Q: What does GGA-PBEsol give for a 2D form of ZnSnTe<sub>2</sub> (-1.5% biaxial strain in its plane) (remark: doubtful)?
A: The electron affinity is 4.7 eV.

Task: estimate the GGA-PBEsol result for AuNaC<sub>2</sub>N<sub>2</sub> (R-3) (remark: doubtful).
Answer: hole mass (harmonic mean over directions) 0.322 m_e

Q: What does GGA-PBE give for GaN (+0.75% biaxial strain in the (0001) plane)?
A: The volume is 12 Å³/atom.
When unstrained GaN (P63mc) is measured, the volume is 11.52 Å³/atom (diffraction).

Q: What does r²SCAN+rVV10 give for Bi2Si3O9 (P63/m) (remark: doubtful: it includes the strain energy of another functional's geometry)?
A: The energy of formation is -2.5 eV/atom.

Task: estimate the MACE-MPA-0 (machine-learned potential) result for GaAuSe<sub>2</sub> (P3m1).
Answer: bulk modulus 46 GPa

Task: estimate the r²SCAN result for SnTiMg<sub>4</sub>O<sub>8</sub> (P2/m).
Answer: energy of formation -2.8 eV/atom

Task: estimate the GGA-PBEsol result for AlTiSc<sub>2</sub>O<sub>6</sub> (P4/mmm).
Answer: density 4.239 g/cm³, mean distance to the nearest neighbour 1.989 Å, lattice constant a 5.230 Å, lattice constant c 3.734 Å and mean distance from the Sc site to its 12 nearest neighbours 2.624 Å

Q: What does r²SCAN give for Mn<sub>5</sub>Se<sub>8</sub> (C2/m)?
A: The density of states within about 0.4 eV of the Fermi level is 0.512 states/eV per atom, the spin polarisation near the Fermi level is 10.84 % and the largest spin moment on one atom is 3.467 μB.

Q: What does MACE-MPA-0 (machine-learned potential) give for Hg<sub>2</sub>MgO<sub>3</sub> (Cmc2<sub>1</sub>)?
A: The energy of formation is -1.1 eV/atom.

Task: estimate the r²SCAN result for Co<sub>2</sub>CdAs<sub>2</sub>O<sub>8</sub> (Fddd).
Answer: largest spin moment on one atom 2.670 μB

Task: estimate the GGA-PBEsol result for a 2D form of CuBr<sub>2</sub>.
Answer: density of states within about 0.2 eV of the Fermi level 1.196 states/eV per atom, spin polarisation near the Fermi level -65.17 % and largest spin moment on one atom 0.410 μB

Task: estimate the GGA-PBEsol result for Ta<sub>2</sub>Ni (Fm-3m) (+1.6% uniaxial strain along [001]).
Answer: density of states within about 0.2 eV of the Fermi level 1.222 states/eV per atom, energy relative to the unstrained cell 1.871 meV/atom and uniaxial stress, positive in tension 2.501 GPa

Q: What does SevenNet-l3i5 (machine-learned potential) give for Au<sub>2</sub>CaSi<sub>2</sub> (I4/mmm) (on the lattice of CaNi2Si2)?
A: The lowest optical phonon at the zone centre (negative if imaginary) is 92.08 cm⁻¹.

Q: What does GW (G0W0@PBE) give for Cs<sub>3</sub>BrI<sub>2</sub> (I4/mmm)?
A: The calculated smallest direct gap is 6.173 eV.

Q: What does PET-OMAD-S (machine-learned potential) give for Ti<sub>2</sub>WNbO<sub>8</sub> (P2/m)?
A: The lowest optical phonon at the zone centre (negative if imaginary) is 89.34 cm⁻¹.

Q: What does SevenNet-0 (machine-learned potential) give for AgLiF<sub>2</sub> (Cm)?
A: The energy of formation is -1.9 eV/atom.